crystal & symmetry & case & measured & functional & remark & result \\
\hline
In$_2$GaP$_3$ & P3m1 & +1.5% strain along [0001], no Poisson relaxation & - & DFT-PBEsol & - & hole mass (harmonic mean over directions) 0.124 m_e; energy relative to the unstrained cell 2.292 meV/atom; uniaxial stress, positive in tension 2.054 GPa \\
CdZnW2O8 & P2 & - & - & DFT-PBE & doubtful & hole mass (harmonic mean over directions) 1.106 m_e \\
ordered In$_{0.5}$Ga$_{1.5}$O$_3$ & R3 & +1.2% uniaxial strain parallel to [0001] & - & PET-OMAD-S (machine-learned potential) & without LO-TO splitting & highest zone-center phonon frequency 639 cm-1 \\
TiSi3O8 & R3m & R3m order with 50% unlike pairs & - & DFT-PBE & - & volume 19.3 Å³/atom \\
HfSiC$_2$ & P3m1 & -1.5% isotropic strain within the (11-20) plane & - & DFT-r2SCAN & doubtful & static dielectric constant 16.3 \\
LaAl$_2$Ge$_2$ & P-3m1 & - & - & WC & - & density of states within about 0.2 eV of the Fermi level 0.370 states/eV per atom \\
Ag2CdSiSe4 & C2 & - & - & DFT-PBEsol & - & lattice constant a 8.394 Å; lattice constant b 11.36 Å; lattice constant c 5.937 Å; density 5.576 g/cm³; mean distance to the nearest neighbour 2.421 Å \\
CaAgAs & P-62m & +0.8% isotropic strain within the (0001) plane & - & PBE+D3(BJ) & - & energy relative to the unstrained cell 1.088 meV/atom; mean in-plane stress, positive in tension 1.015 GPa \\
CaCu5-type LaNi$_5$ & - & +3% isotropic strain within the (11-20) plane & - & vdW-DF-C09 & - & density of states within about 0.2 eV of the Fermi level 1.200 states/eV per atom \\
2H-AlN & - & under an applied pressure of 6 GPa & - & r2SCAN+D4 & - & hole mass (harmonic mean over directions) 0.695 m_e \\
Mn2Au3Ni3 & P-4m2 & - & - & DFT-PBE & doubtful & density of states within about 0.2 eV of the Fermi level 0.355 states/eV per atom; spin polarisation near the Fermi level 5.58 % \\
TaV$_2$MoO$_6$ & R3 & - & - & DFT-PBEsol & - & density of states within about 0.2 eV of the Fermi level 0.416 states/eV per atom; spin polarisation near the Fermi level 75.52 %; largest spin moment on one atom 1.481 μB \\
IrCuAl & P3m1 & - & - & DFT-PBEsol & - & volume 13.4 Å³/atom \\
YSc3Sb4 & R-3m & - & - & DFT-PBEsol & - & volume 25.5 Å³/atom \\
ScAlO$_3$ & C2/m & -0.75% uniaxial strain parallel to [100] & unstrained ScAlO3 (Pnma): volume 9.30 Å³/atom (293 K, diffraction) & rigid-ion Morse (force field) & - & volume 10.9 Å³/atom \\
Ga4PAs3 & R3m & - & Ga4PAs3 (alloy, F-43m): band gap 1.72 eV (film, photoluminescence) & DFT-HSE06 & - & theoretical smallest direct gap 1.642 eV \\
HfPtS$_4$ & P2/m & -3.6% isotropic strain within the (100) plane & - & PBE+D3(BJ) & without LO-TO splitting & highest zone-center phonon frequency 360 cm-1 \\
ordered ZnS$_{0.5}$Se$_{0.5}$ & P-4m2 & +1.5% isotropic strain within the (110) plane & - & DFT-PBE & - & volume 22.1 Å³/atom \\
WCrO6 & - & sheet, +2% biaxial strain in its plane & - & PET-MAD-S 1.6 (machine-learned potential) & - & energy relative to the unstrained cell 5.660 meV/atom; mean in-plane stress, positive in tension 2.530 N/m \\
PdNi$_3$Ge$_2$Si$_2$ & Pm & -1.5% isotropic strain within the (010) plane & - & DFT-PBE & - & lattice constant a 5.340 Å; lattice constant b 3.500 Å; lattice constant c 5.798 Å; density 7.417 g/cm³; mean distance to the nearest neighbour 2.345 Å; shortest distance from Pd to its first shell of neighbours 2.365 Å \\
IrPb & Pm-3m & - & - & MS2 & - & density of states within about 0.2 eV of the Fermi level 1.312 states/eV per atom; mean Fermi velocity 3.637 10⁵ m/s \\
Al5PAs4 & R3m & +3% biaxial strain in the (0001) plane, other dimensions held & - & PET-OMAD-S (machine-learned potential) & - & energy relative to the unstrained cell 20.49 meV/atom; mean in-plane stress, positive in tension 4.587 GPa \\
NaCl-type ZnSe & - & - & ZnSe (F-43m): volume 22.76 Å³/atom (diffraction) & r2SCAN+D3(BJ) & - & volume 18.4 Å³/atom \\
RuNiGe4 & R-3m & +2% uniaxial strain along [11-20] & - & DFT-PBEsol & - & lattice constant c 19.99 Å; density 7.795 g/cm³; mean distance to the nearest neighbour 2.462 Å; shortest distance from Ni to its first shell of neighbours 2.443 Å; longest distance from Ni to its first shell of neighbours 2.495 Å; mean transverse strain -0.824 % \\
LiCoSbO4 & Imma & - & - & DFT-r2SCAN & - & largest spin moment on one atom 2.670 μB \\
GeNbCSn & Pmm2 & - & - & optB88-vdW & - & density of states within about 0.2 eV of the Fermi level 0.606 states/eV per atom; mean Fermi velocity 4.321 10⁵ m/s \\
TiTaCo6 & P4/mmm & +1.12% shear strain between [110] and [001] & - & DFT (LDA) & - & mean distance to the nearest neighbour 2.467 Å; shortest distance from Ta to its first shell of neighbours 2.495 Å; longest distance from Ta to its first shell of neighbours 2.525 Å \\
NiFe & Pm-3m & under an applied pressure of 7.5 GPa & Fe0.5Ni0.5 (alloy, Fm-3m) at ambient pressure: saturation moment per atom 1.65 μB (magnetisation) & DFT (LDA) & - & net magnetic moment 1.71 μB/atom \\
BaSrTi$_2$O$_6$ & Fm-3m & +0.5% uniaxial strain parallel to [110] & - & DFT-PBE & - & volume 12.7 Å³/atom \\
CuPt-ordered In$_{0.5}$Ga$_{0.5}$Sb & R3m & - & - & DFT-PBE & doubtful & shear modulus (Hill average) 21.05 GPa; Young's modulus (Hill average) 53.60 GPa; Poisson's ratio (Hill average) 0.273; Vickers hardness (empirical estimate) 3.179 GPa; longitudinal speed of sound in a polycrystal 3.567 km/s; transverse speed of sound in a polycrystal 1.994 km/s \\
YMn6Sn6 & P6/mmm & +2.4% uniaxial strain along [0001] & - & SCAN & - & net magnetic moment 1.43 μB/atom \\
TiAlN$_2$ & P3m1 & - & - & PET-OMat-S (machine-learned potential) & - & lowest optical phonon at the zone centre (negative if imaginary) 132.4 cm⁻¹ \\